First-principles data

B1WC predicts that rhombohedral MgCdO₂ (R3m) (+3.6% biaxial strain in the (0001) plane) has a calculated band gap of 2.00 eV.

PBEsol+SOC gives rhombohedral KTlSn₂Br₆ (R3) (remark: doubtful: it includes the strain energy of another functional's geometry) an energy of mixing from TlSnBr3 and KSnBr3 in the R3c structure of -0.140 meV/atom.

DFT-r2SCAN gives cubic TiNbAl₄ (F4̄3m) a volume of 15.7 Å³ per atom.

LC-ωPBE predicts that rhombohedral TiBr₂ (R3m) has a calculated smallest direct gap of 4.018 eV.

DFT-PBEsol gives tetragonal Y₂CoZnC (P4/mmm) a bulk modulus of 112 GPa.

HISS gives Ga4Te2SeS (R3m) a calculated smallest direct gap of 1.705 eV.

rVV10 predicts that Sn4HfS4Se6 (P3m1) has a calculated smallest direct gap of 0.861 eV.

DFT (LDA) gives rhombohedral In₂Al₃P₂As₃ (R3m) an electron effective mass of 0.35 electron masses.

DFT-r2SCAN gives monoclinic Cu₃InGa₂Te₆ (Cm) a longitudinal speed of sound in a polycrystal of 3.656 km/s, a transverse speed of sound in a polycrystal of 1.901 km/s and an elastic Debye temperature of 207.5 K.

optB88-vdW predicts that Nb2Pt (I4/mcm) (on the lattice of Nb2Co) has a density of states within about 0.2 eV of the Fermi level of 0.976 states/eV per atom.

TPSSh predicts that orthorhombic InAl₂PAs₂ (Imm2) (at 2 GPa) has a calculated smallest direct gap of 2.414 eV.

r²SCAN+rVV10 gives Au (Fm-3m) (-3% biaxial strain in the (111) plane) (remark: doubtful) an energy relative to the unstrained cell of 17.37 meV/atom.

PET-OMat-S (machine-learned potential) gives InSb-IV (Cmcm) (+1.2% uniaxial strain along [100]) an energy relative to the unstrained cell of 1.175 meV/atom and a uniaxial stress, positive in tension of 1.026 GPa.

Experiment gives PtTe (R-3m) a highest zone-centre phonon of 185.1 cm⁻¹ (film, Raman). DFT-r2SCAN predicts that PtTe (P63/mmc) (remark: without LO-TO splitting) has a highest zone-center phonon of 143 cm⁻¹.

rSCAN gives hexagonal NaBrF₂ (P6₃/mmc) (-1.5% uniaxial strain along [0001]) a calculated band gap of 1.93 eV.

SevenNet-0 (machine-learned potential) predicts that cubic Ba₂ZnSn (Fm3̄m) has a longitudinal speed of sound in a polycrystal of 2.298 km/s, a transverse speed of sound in a polycrystal of 1.063 km/s and an elastic Debye temperature of 106.8 K.